DFT results

1. scheelite-type LuVO4 [I41/a], +2.4% biaxial strain in the (110) plane, other dimensions held: DFT (PBEsol) lowest optical-branch frequency at the BZ center (negative for an imaginary mode) 94.44 1/cm, relative permittivity εr (electronic contribution, averaged over directions) 5.186, polarization-averaged long-wavelength refractive index 2.277
2. LaHfRh2 [P4/mmm]: SG4 compression modulus 133 GPa
3. Fr3CsBr4Cl4 [Amm2]: r2SCAN meta-GGA aggregate shear-wave velocity VS 1.077 km s⁻¹, Debye temperature from elastic constants 101.5 K
4. K5AuBi2 [R-3m]: MACE-MPA-0+D3(BJ) (machine-learned potential) compression modulus 19 GPa
5. Ni3Sn-type La3Al: SCAN calculated energy gap 0.00 eV [lab value: band gap 0 eV (a metal, no gap)]
6. SnGe [Pmma]: DFT (PBEsol) mean atomic volume 28.7 Å³/atom
7. NaCl-type NaBr, under uniaxial strain of +2% in the [110] direction: DFT (PBEsol) mean atomic volume 26.1 Å³/atom [lab value: unstrained NaBr (Fm-3m): volume 26.64 Å³/atom (diffraction)]
8. BaSbAs [Amm2], at 3 GPa: r2SCAN meta-GGA unit cell dimension a 4.406 Å, unit-cell edge length b 19.22 Å, length of lattice vector c 4.342 Å, D_calc 6.035 g/cm³, average nearest-neighbor distance 2.929 Å, shortest Sb–neighbor distance in the first coordination shell 2.913 Å
9. CaLaYAg [P4mm]: PET-OMat-S (machine-learned potential) isotropic shear modulus μ (Hill approximation) 14.59 GPa, E_VRH 37.24 GPa, elastic modulus C11 50.17 GPa, elastic modulus C12 15.56 GPa, elastic modulus C13 21.41 GPa, elastic modulus C33 34.25 GPa
10. CaYZn4 [F-43m]: r2SCAN meta-GGA ρ(300 K) 21.4 micro-ohm cm
11. Ta2NbOs3Rh6 [C2/m]: vdW-DF density of states within about 0.4 eV of the Fermi energy 0.711 states/eV per atom
12. Cd4SeTe3 [Pm], biaxially strained by -0.5% in the (001) plane: DFT (PBEsol) strain-induced change in total energy 0.323 meV per atom, mean in-plane normal stress in the tension-positive convention -0.317 GPa
13. In3RhGa2 [Immm]: HSEsol lowest optical-branch frequency at the BZ center (negative for an imaginary mode) 32.65 1/cm
14. MgPd3Ag2 [P-3m1]: EAM (force field) (remark: without LO-TO splitting) highest phonon wavenumber at q = 0 (without LO–TO splitting) 334 1/cm
15. Bi2Sb2S2Te3Se [Cm]: r2SCAN+D3(BJ) CBM effective mass 0.16 m_0
16. Cd4SSe2Te [R3m]: HSE06 hybrid DFT (remark: doubtful: it includes the strain energy of another functional's geometry) formation enthalpy -0.54 eV/atom
17. LiSnAs [R-3m], -2% biaxial strain in the (10-10) plane: DFT (PBEsol) (remark: without LO-TO splitting) highest phonon wavenumber at q = 0 (without LO–TO splitting) 351 1/cm
18. HfPtGa [P-6m2]: PBEsol+SOC calculated energy gap 0.00 eV
19. hcp Ba, hexagonal close-packed starting structure: DFT-LDA density of states within about 0.2 eV of the Fermi energy 1.432 states/eV per atom, energy relative to bcc 7.49 meV per atom
20. MgGeSe3 [R-3]: BLYP density of states within about 0.4 eV of the Fermi energy 0.369 states/eV per atom
21. Y3Pd2Cu [P4/mmm]: PET-OMat-S (machine-learned potential) compression modulus 79 GPa
22. HfPtAl [P63/mmc], on the lattice of TiPtAl: HSE06 hybrid DFT calculated energy gap 0.00 eV
23. Pd5Ge [C2/m]: HSE06 hybrid DFT (remark: without LO-TO splitting) highest phonon wavenumber at q = 0 (without LO–TO splitting) 248 1/cm
24. cubic antiperovskite Mg3NP: DD-r2SCANH calculated minimum direct energy gap 2.749 eV
25. In3Ga2P2Sb3 [R3m], under uniaxial strain of -1% in the [0001] direction: r2SCAN+D4 mean atomic volume 28.4 Å³/atom
26. CsLiZnO2 [I-4m2]: DFT (PBEsol) (remark: without LO-TO splitting) highest phonon wavenumber at q = 0 (without LO–TO splitting) 498 1/cm
27. Nb4B2SnTe [P-6m2], +2.4% strain along [11-20], no Poisson relaxation: DFT (PBEsol) lowest optical-branch frequency at the BZ center (negative for an imaginary mode) 85.27 1/cm
28. K2GaInO4 [P2/m]: DFT (PBEsol) compression modulus 106 GPa
29. güggenite (MgCu2O3): vdW-DF-cx density of states within about 0.4 eV of the Fermi energy 0.360 states/eV per atom
30. MgAg2SnS4 [I-4]: vdW-DF3-opt2 CBM effective mass 0.14 m_0
31. AuAsO2 [P21/m], biaxially strained by -0.8% in the (001) plane: DFT (PBEsol) mean atomic volume 14.4 Å³/atom
32. CaAg2In [Fm-3m]: r2SCAN meta-GGA mean atomic volume 21.5 Å³/atom